First-principles data

Task: estimate the revPBE result for orthorhombic Re₂P (No. 62).
Answer: volume 14 Å³/atom
Measurements on it find a volume of 13.62 Å³/atom (diffraction).

Q: What does DFT (PBE) give for Cu2ZnGeSe4 (I-4)?
A: The cell length a is 5.669 Å and the lattice constant c is 11.266 Å.
Experimentally, it has a = 5.61 Å (X-ray diffraction).

Q: What does revTPSS give for xenotime YbPO₄?
A: The net spin moment is 0.2 μB per atom.

Q: What does r2SCANh give for antifluorite Mg2Ge (Fm-3m)?
A: The Debye temperature (ΘD) is 475 K.
In the lab, it shows a Debye temperature of 492 K (single crystal, from elastic constants).